{"compound": "La2Pt2Sb", "space_group": "P4/mbm", "method": "DFT (r2SCAN)", "volume [Å^3/atom]": 24.8}
{"compound": "TlHg3O2F3", "space_group": "R-3m", "method": "r2SCAN+rVV10", "volume [Å^3/atom]": 16.5}
{"compound": "1T-RhTe2", "space_group": "P-3m1", "method": "r2SCAN+D4", "volume [Å^3/atom]": 24.1, "measured": "RhTe2 (Pa-3): volume = 22.27 Å³/atom (diffraction)"}
{"compound": "K2Mn(BO3)2", "space_group": "R-3m", "method": "DFT (r2SCAN)", "volume [Å^3/atom]": 11.4}
{"compound": "Li2Ca2MgO4", "space_group": "R-3m", "method": "DFT (r2SCAN)", "volume [Å^3/atom]": 10.8}
{"compound": "K2Mn7S8", "space_group": "C2", "method": "DFT (r2SCAN)", "volume [Å^3/atom]": 25.7}
{"compound": "TiMn5Cu3Sn", "space_group": "Cm", "method": "r2SCAN+rVV10", "volume [Å^3/atom]": 14.4}
{"compound": "Sr3Fe2O5Br2", "space_group": "I4/mmm", "method": "r2SCAN+U+rVV10", "volume [Å^3/atom]": 16.5, "measured": "volume = 16.56 Å³/atom (diffraction)"}
{"compound": "Rh2VSi", "space_group": "I4/mmm", "method": "DFT (r2SCAN)", "volume [Å^3/atom]": 13.1}
{"compound": "Ni3Sb2Te2", "space_group": "Cm", "method": "DFT (r2SCAN)", "volume [Å^3/atom]": 19.8}
{"compound": "SrY2Te4", "space_group": "P2/m", "method": "r2SCAN+rVV10", "volume [Å^3/atom]": 36.4}
{"compound": "Li3Y2MnAs4", "space_group": "P-3m1", "method": "DFT (PBE)", "volume [Å^3/atom]": 20.5}
{"compound": "Tl2PrAg3Te4", "space_group": "Pnma", "method": "r2SCAN+rVV10", "volume [Å^3/atom]": 29.3}
{"compound": "U3P2Se", "space_group": "C2/m", "method": "DFT (r2SCAN)", "volume [Å^3/atom]": 23.8}
{"compound": "Zr6Ni7Be16", "space_group": "Fm-3m", "method": "DFT (r2SCAN)", "volume [Å^3/atom]": 11.4}
{"compound": "HgReCl6", "space_group": "R3", "method": "r2SCAN+rVV10", "volume [Å^3/atom]": 25.7}
{"compound": "Fe6SiAs2", "space_group": "P-62m", "method": "DFT (PBE)", "volume [Å^3/atom]": 12.3}
{"compound": "Na2CdTiS4", "space_group": "P2/c", "method": "r2SCAN+rVV10", "volume [Å^3/atom]": 19.7}
{"compound": "titanium tritelluride (TiTe3)", "space_group": "P21/m", "method": "rev-vdW-DF2", "volume [Å^3/atom]": 26.9}
{"compound": "antimony sulfobromide (SbSBr)", "space_group": "Pnma", "method": "DFT (PBE)", "volume [Å^3/atom]": 31.0, "measured": "volume = 26.01 Å³/atom (diffraction)"}
{"compound": "BaIr2B2", "space_group": "Fddd", "method": "DFT (PBE)", "volume [Å^3/atom]": 16.3}
{"compound": "V5SiB2", "space_group": "I4/mcm", "method": "DFT (PBE)", "volume [Å^3/atom]": 11.2, "measured": "volume = 11.38 Å³/atom (diffraction)"}
{"compound": "BaAg2Te2", "space_group": "P-3m1", "method": "r2SCAN+rVV10", "volume [Å^3/atom]": 30.8}
{"compound": "LiAu3S2", "space_group": "Ibam", "method": "r2SCAN+rVV10", "volume [Å^3/atom]": 20.8}
{"compound": "MgFeMo2O8", "space_group": "P1", "method": "r2SCAN+U", "volume [Å^3/atom]": 11.1}
{"compound": "CsPaSe3", "space_group": "Pm-3m", "method": "r2SCAN+rVV10", "volume [Å^3/atom]": 33.2}
{"compound": "V6O5F2", "space_group": "R-3m", "method": "r2SCAN+U+rVV10", "volume [Å^3/atom]": 10.4}
{"compound": "Nb2Mo2Fe3", "space_group": "P6/mmm", "method": "DFT (r2SCAN)", "volume [Å^3/atom]": 14.4}
{"compound": "Fe3CuBe2Si2", "space_group": "P-4m2", "method": "DFT (r2SCAN)", "volume [Å^3/atom]": 10.1}
{"compound": "RbBiTi2O6", "space_group": "I4mm", "method": "r2SCAN+rVV10", "volume [Å^3/atom]": 13.3}
{"compound": "Y2Pd2Pb", "space_group": "P4/mbm", "method": "DFT (PBE)", "volume [Å^3/atom]": 22.9, "measured": "volume = 21.95 Å³/atom (diffraction)"}
{"compound": "Ba2Pt3H12", "space_group": "I4/mmm", "method": "DFT (r2SCAN)", "volume [Å^3/atom]": 12.1}